Computed values

vdW-DF2 run on InNiLa [#189] finished: cell volume per atom = 24.8 Å^3/atom
PET-OMAD-S (machine-learned potential) run on Nb₅Si₃ [#140] finished: cell volume per atom = 15.8 Å^3/atom [observed: volume = 15.91 Å³/atom (diffraction)]
PET-OMat-S+D3(BJ) (machine-learned potential) run on Se [#15] finished: cell volume per atom = 28.2 Å^3/atom [observed: Se (P21/c): volume = 30.28 Å³/atom (diffraction)]
BLYP run on SnInMgP [#99] finished: cell volume per atom = 28.9 Å^3/atom
HSE06 hybrid DFT run on Al₄GaIn₃SbAs₇ [#6], biaxially strained by +3.6% in the (100) plane finished: cell volume per atom = 26.7 Å^3/atom
BEEF-vdW run on BaZn2 [C2/c] finished: cell volume per atom = 27.7 Å^3/atom
EAM (force field) run on Ni₂Ti [#227] finished: cell volume per atom = 12.9 Å^3/atom
DFT (PBEsol) run on CrVTiN₃ [#156] finished: cell volume per atom = 8.8 Å^3/atom
r2SCAN meta-GGA run on HfCu₂Cs₂Se₄ [#3], C222 site ordering, fraction of unlike pairs = 50% finished: cell volume per atom = 28.5 Å^3/atom
DFT (PBEsol) run on Ni₂CoTaSi₅ [#44] finished: cell volume per atom = 13.6 Å^3/atom
r2SCAN meta-GGA run on Y₄SeO₂ [#166] finished: cell volume per atom = 19.6 Å^3/atom
r2SCAN meta-GGA run on IrMnLiO₆ [#149] (remark: doubtful) finished: cell volume per atom = 10.6 Å^3/atom
HSE06+D3 run on AsS₂ [#5] finished: cell volume per atom = 24.8 Å^3/atom
r2SCAN meta-GGA run on AgBC₄N₄ [#215] finished: cell volume per atom = 18.9 Å^3/atom
r2SCAN meta-GGA run on Al₅Ru₃Ti [#44] finished: cell volume per atom = 16.7 Å^3/atom
DFT (PBEsol) run on Pd₂GdSi₂ [#139], -3% uniaxial deformation along [001] finished: cell volume per atom = 16.7 Å^3/atom